Calculated properties

We ran HSE on LiGaSe₂ (space group Pna2₁, #33) and found that its computed band gap is 3.3 eV. In the lab, it shows a band gap of 3.3 eV (powder, diffuse reflectance). We ran r²SCAN on HfTi₂Nb₂C₄As (space group R3̄m, #166) and found that its surface energy of the easiest face's energetically favored termination at the upper limit of the C chemical potential is 1.21 J m⁻² and its work function Φ for the most stable facet and termination at the C-rich limit is 5.58 eV.